In₄P₂BiSb (Pmm2), ε_[100] = -1.5%, uniaxial by HSE06 -> calculated electronic band gap 0.00 eV
ferberite (iron tungstate), (001) plane strained biaxially by +0.75% by r2SCAN -> average DOS within approximately ±0.4 eV of the Fermi level 0.399 states/eV per atom, near-E_F spin polarization -99.37 %, largest atomic spin magnetic moment 3.703 Bohr magnetons, ΔE vs. the undeformed cell 0.797 meV/atom, mean in-plane stress σ_∥ (positive = tensile) 2.019 GPa; vs measured: unstrained FeWO4 (P2/c): ordered moment = 4.75 μB (for Fe, 30 K, neutron powder diffraction)
Pt₂S₃Te (Pm) by r2SCAN+D3(BJ) -> average DOS within approximately ±0.4 eV of the Fermi level 0.153 states/eV per atom
FeCo₃Pt (P2₁/m), (001) plane strained biaxially by -0.75% by r2SCAN -> magnetic moment 1.73 μB per atom
Sc₂Sn₃N₄ (P3̄m1) by HSE06 -> calculated electronic band gap 0.00 eV
La2Ag3Al4Ge (P-4m2) by PET-OMat-S (machine-learned potential) -> modulus of rigidity (Hill average) 21.58 GPa, Hill-averaged Young's modulus 59.10 GPa, stiffness matrix element C11 117.1 GPa, stiffness matrix element C12 42.43 GPa, stiffness matrix element C13 64.22 GPa, stiffness matrix element C33 101.6 GPa
Ti₂AlN MAX phase by HSEsol -> calculated electronic band gap 0.00 eV; vs measured: band gap = 0 eV (MAX phase, a metal, no gap)
TaNi7 (P-6m2) by r2SCAN -> bulk modulus 233 GPa
Sc₃GeN (Pm3̄m) by HSE12 -> Poisson's ratio ν_H in the Hill approximation 0.209, aggregate compressional wave velocity V_P 7.452 km/s, transverse elastic wave velocity in the polycrystal 4.520 km/s, Θ_D (elastic) 586.7 K
Hf5Pt3 (P4/mmm) by PET-OMat-S (machine-learned potential) -> average volume per atom 19.3 A^3/atom
SrNiRuGe₂ (I4̄m2), (100) plane strained biaxially by -1.6% by SCAN -> average DOS within approximately ±0.2 eV of the Fermi level 0.328 states/eV per atom
Cd₃Mg₂Cu₂As₄ (P3̄m1) by r2SCAN -> average DOS within approximately ±0.4 eV of the Fermi level 0.164 states/eV per atom